{"compound": "B2 CuZn", "system": "(111) in-plane biaxial strain of +2%, no out-of-plane cell relaxation", "method": "DFT-PBEsol", "remark": "doubtful", "E_strained − E_unstrained [meV atom⁻¹]": 9.275}
{"compound": "trigonal In2AlN3", "space_group": "P-3m1, trigonal", "method": "PET-OMAD-S (machine-learned potential)", "remark": "without LO-TO splitting", "ω_max(Γ) [cm^-1]": 591}
{"compound": "trigonal Sc2InN3", "space_group": "P-3m1, trigonal", "method": "PET-OMAD-S (machine-learned potential)", "average lattice thermal conductivity at 300 K [W/(m K)]": 10.97, "basal-plane (⊥ c) lattice thermal conductivity at T = 300 K [W/(m K)]": 11.85, "κL along the c axis at 300 K [W/(m K)]": 9.202, "directionally averaged lattice thermal conductivity at 300 K without isotope scattering [W/(m K)]": 10.98}
{"compound": "orthorhombic ordered Nb0.5Ta0.5W", "space_group": "Cmm2, orthorhombic", "method": "PET-OMat-S (machine-learned potential)", "lowest ω_opt(Γ) (< 0 if imaginary) [cm^-1]": 81.68}
{"compound": "VCd3", "space_group": "I4/mmm", "system": "on the lattice of VAl3", "method": "DFT-r2SCAN", "total magnetic moment per atom [Bohr magnetons per atom]": 0.7}
{"compound": "rock-salt BaS", "space_group": "Fm-3m", "system": "at 6 GPa", "method": "GW (G₀W₀@PBE)", "calculated band gap Eg [eV]": 3.1, "measured": "BaS (rock salt, Fm-3m) at ambient pressure: band gap 3.78 eV (indirect)"}
{"compound": "hcp Cd", "space_group": "P63/mmc", "system": "+1.6% uniaxial strain along [0001], other dimensions held", "method": "DFT-r2SCAN", "lowest ω_opt(Γ) (< 0 if imaginary) [cm^-1]": 33.11, "basal-plane ρe-ph at 300 K [μΩ·cm]": 15.96, "ρc (phonon-limited, 300 K) [μΩ·cm]": 28.09, "electron-phonon coupling parameter": 1.136, "electron MFP at 300 K [nm]": 7.103, "measured": "unstrained Cd (P63/mmc): resistivity 6.8 μΩ cm (in the basal plane, 298 K), electron–phonon coupling constant 0.4; unstrained Cd (hexagonal, P63/mmc): resistivity 7.79 μΩ cm (single crystal, along c, 273 K)"}
{"compound": "fluorite cadmium difluoride", "system": "lattice parameters set to CaF2 values", "method": "DFT (LDA)", "hole effective mass (harmonic mean over directions) [m_0]": 2.795}
{"compound": "hexagonal tantalum diboride", "method": "DFT-PBEsol", "atomic volume [Å³/atom]": 9, "measured": "volume 8.81 Å³/atom (diffraction)"}
{"compound": "cubic WMo2Ru", "space_group": "Fm-3m, cubic", "method": "PET-OMAD-S (machine-learned potential)", "compression modulus [GPa]": 279}
{"compound": "3C-gallium monophosphide", "system": "at 1 GPa", "method": "MS2", "effective mass of electrons [m_0]": 0.33, "measured": "GaP (F-43m): electron mass 0.25 m_e (n-type, cyclotron mass, B along [100], pulsed-field cyclotron resonance)"}
{"compound": "rhombohedral ordered In0.25Al0.75P", "space_group": "R3m, rhombohedral", "method": "GFN1-xTB (tight binding)", "atomic volume [Å³/atom]": 23}